DFT results

AlCrSe<sub>3</sub> in P-3m1 / r2SCAN+rVV10 fit to orders / magnon bandwidth from energy mapping: 138 meV / Curie–Weiss temperature Θ<sub>CW</sub> from exchange parameters fitted to magnetic orderings: 534 K
CrF<sub>6</sub>KMn in F-43m / r2SCAN+U fit to orders / magnon bandwidth from energy mapping: 29 meV / Curie–Weiss temperature Θ<sub>CW</sub> from exchange parameters fitted to magnetic orderings: 88 K / spin-wave stiffness D from energy mapping: 30 meV Å²; vs lab value: CrF6KMn (tetragonal): Curie-Weiss temperature -20.6 K
Ba<sub>2</sub>Cr<sub>2</sub>O<sub>8</sub>Sr in P1 / r2SCAN+U fit to orders / magnon bandwidth from energy mapping: 25 meV / Curie–Weiss temperature Θ<sub>CW</sub> from exchange parameters fitted to magnetic orderings: 27 K / spin-wave stiffness D from energy mapping: 43 meV Å²
RbTl2Cr3Se6 in C2/m / r2SCAN fit to orders / magnon bandwidth from energy mapping: 83 meV / Curie–Weiss temperature Θ<sub>CW</sub> from exchange parameters fitted to magnetic orderings: 320 K
RbPdCrF6 in Imma / r2SCAN+U fit to orders / magnon bandwidth from energy mapping: 34 meV / Curie–Weiss temperature Θ<sub>CW</sub> from exchange parameters fitted to magnetic orderings: -159 K / spin-wave stiffness D from energy mapping: 173 meV Å²
vanadium dioxide(M1) / r2SCAN+U fit to orders / magnon bandwidth from energy mapping: 106 meV / Curie–Weiss temperature Θ<sub>CW</sub> from exchange parameters fitted to magnetic orderings: 109 K / spin-wave stiffness D from energy mapping: 102 meV Å²; vs lab value: Curie-Weiss temperature -720 K
Br<sub>2</sub>Cs<sub>2</sub>MnO<sub>6</sub>V<sub>2</sub> in Cmm2 / r2SCAN+U fit to orders / magnon bandwidth from energy mapping: 8 meV / Curie–Weiss temperature Θ<sub>CW</sub> from exchange parameters fitted to magnetic orderings: -85 K / spin-wave speed c from a spin model fitted to the energies of magnetic orderings: 5.4 km s⁻¹ / MFA antiferromagnetic transition temperature T_N by energy-mapping analysis: 81 K
V2F5 in C2/c / r2SCAN+U fit to orders / magnon bandwidth from energy mapping: 46 meV / Curie–Weiss temperature Θ<sub>CW</sub> from exchange parameters fitted to magnetic orderings: 104 K / spin-wave stiffness D from energy mapping: 26 meV Å²; vs lab value: V2F5 (phase not stated): Curie-Weiss temperature -78 K (magnetic susceptibility)
Mg3NiO4 in Pm-3m / r2SCAN+U fit to orders / magnon bandwidth from energy mapping: 126 meV / Curie–Weiss temperature Θ<sub>CW</sub> from exchange parameters fitted to magnetic orderings: -573 K / spin-wave speed c from a spin model fitted to the energies of magnetic orderings: 46.4 km s⁻¹ / MFA antiferromagnetic transition temperature T_N by energy-mapping analysis: 496 K
MnO<sub>3</sub>Tc in R3c / r2SCAN+U fit to orders / magnon bandwidth from energy mapping: 139 meV / Curie–Weiss temperature Θ<sub>CW</sub> from exchange parameters fitted to magnetic orderings: -696 K / spin-wave speed c from a spin model fitted to the energies of magnetic orderings: 11.2 km s⁻¹ / MFA antiferromagnetic transition temperature T_N by energy-mapping analysis: 657 K
pyrochlore Mn<sub>2</sub>O<sub>7</sub>Tl<sub>2</sub> / r2SCAN+U fit to orders / magnon bandwidth from energy mapping: 49 meV / Curie–Weiss temperature Θ<sub>CW</sub> from exchange parameters fitted to magnetic orderings: 211 K / spin-wave stiffness D from energy mapping: 75 meV Å²; vs lab value: Curie-Weiss temperature 175 K
CoF<sub>6</sub>Ra<sub>2</sub> in I4/mmm / r2SCAN+U fit to orders / magnon bandwidth from energy mapping: 21 meV / Curie–Weiss temperature Θ<sub>CW</sub> from exchange parameters fitted to magnetic orderings: -126 K / spin-wave speed c from a spin model fitted to the energies of magnetic orderings: 9.5 km s⁻¹ / MFA antiferromagnetic transition temperature T_N by energy-mapping analysis: 123 K
FeCO3 in C2/c / r2SCAN+U fit to orders / magnon bandwidth from energy mapping: 3 meV / Curie–Weiss temperature Θ<sub>CW</sub> from exchange parameters fitted to magnetic orderings: -27 K / spin-wave speed c from a spin model fitted to the energies of magnetic orderings: 1.7 km s⁻¹ / MFA antiferromagnetic transition temperature T_N by energy-mapping analysis: 24 K; vs lab value: FeCO3 (R-3c): Curie-Weiss temperature -14 K (susceptibility fit above TN)
Cr<sub>5</sub>NaSe<sub>8</sub> in C2/m / r2SCAN fit to orders / magnon bandwidth from energy mapping: 70 meV / Curie–Weiss temperature Θ<sub>CW</sub> from exchange parameters fitted to magnetic orderings: 234 K / spin-wave stiffness D from energy mapping: 78 meV Å²
rhombohedral bismuth ferrite in R3c / r2SCAN+U fit to orders / magnon bandwidth from energy mapping: 82 meV / Curie–Weiss temperature Θ<sub>CW</sub> from exchange parameters fitted to magnetic orderings: -913 K / spin-wave speed c from a spin model fitted to the energies of magnetic orderings: 28.6 km s⁻¹ / MFA antiferromagnetic transition temperature T_N by energy-mapping analysis: 785 K; vs lab value: highest magnon energy 72.5 meV (at 5 K, by inelastic neutron scattering, on co-aligned single crystals)
F<sub>3</sub>LiOV in P2<sub>1</sub> / r2SCAN+U fit to orders / magnon bandwidth from energy mapping: 173 meV / Curie–Weiss temperature Θ<sub>CW</sub> from exchange parameters fitted to magnetic orderings: 170 K / spin-wave stiffness D from energy mapping: 16 meV Å²
MnO<sub>5</sub>Se<sub>2</sub> in C2/c / r2SCAN+U fit to orders / magnon bandwidth from energy mapping: 1 meV / Curie–Weiss temperature Θ<sub>CW</sub> from exchange parameters fitted to magnetic orderings: -9 K / spin-wave speed c from a spin model fitted to the energies of magnetic orderings: 0.9 km s⁻¹ / MFA antiferromagnetic transition temperature T_N by energy-mapping analysis: 11 K
CdCl2-type cobalt(II) chloride in R-3m / r2SCAN+rVV10 fit to orders / magnon bandwidth from energy mapping: 18 meV / Curie–Weiss temperature Θ<sub>CW</sub> from exchange parameters fitted to magnetic orderings: 51 K / spin-wave speed c from a spin model fitted to the energies of magnetic orderings: 1.0 km s⁻¹; vs lab value: Curie-Weiss temperature 38.1 K (CdCl2 type, magnetic susceptibility)
DyMnO<sub>3</sub> (dysprosium manganite) in Pnma / r2SCAN+U fit to orders / magnon bandwidth from energy mapping: 42 meV / Curie–Weiss temperature Θ<sub>CW</sub> from exchange parameters fitted to magnetic orderings: 155 K / spin-wave stiffness D from energy mapping: 35 meV Å²
KFeF<sub>4</sub> (potassium tetrafluoroferrate(III)) in Cmcm / r2SCAN+U fit to orders / magnon bandwidth from energy mapping: 38 meV / Curie–Weiss temperature Θ<sub>CW</sub> from exchange parameters fitted to magnetic orderings: -381 K / spin-wave speed c from a spin model fitted to the energies of magnetic orderings: 17.3 km s⁻¹ / MFA antiferromagnetic transition temperature T_N by energy-mapping analysis: 372 K; vs lab value: KFeF4 (phase not stated): Curie-Weiss temperature -250 K (approximate value)
Mn2F5 in Pc / r2SCAN+U fit to orders / magnon bandwidth from energy mapping: 60 meV / Curie–Weiss temperature Θ<sub>CW</sub> from exchange parameters fitted to magnetic orderings: 140 K / spin-wave speed c from a spin model fitted to the energies of magnetic orderings: 5.2 km s⁻¹ / MFA antiferromagnetic transition temperature T_N by energy-mapping analysis: 276 K; vs lab value: Mn2F5 (phase not stated): Curie-Weiss temperature -45 K (magnetic susceptibility)
Sr2Mn2O5 in Pbam / r2SCAN+U+rVV10 fit to orders / magnon bandwidth from energy mapping: 104 meV / Curie–Weiss temperature Θ<sub>CW</sub> from exchange parameters fitted to magnetic orderings: 27 K / spin-wave speed c from a spin model fitted to the energies of magnetic orderings: 17.5 km s⁻¹
perovskite F<sub>3</sub>RbV / r2SCAN+U+rVV10 fit to orders / magnon bandwidth from energy mapping: 23 meV / Curie–Weiss temperature Θ<sub>CW</sub> from exchange parameters fitted to magnetic orderings: -137 K / spin-wave speed c from a spin model fitted to the energies of magnetic orderings: 8.5 km s⁻¹; vs lab value: Curie-Weiss temperature -190 K (cubic perovskite, magnetic susceptibility)
VF4 in P21/c / r2SCAN+U+rVV10 fit to orders / magnon bandwidth from energy mapping: 13 meV / Curie–Weiss temperature Θ<sub>CW</sub> from exchange parameters fitted to magnetic orderings: -24 K / spin-wave speed c from a spin model fitted to the energies of magnetic orderings: 4.9 km s⁻¹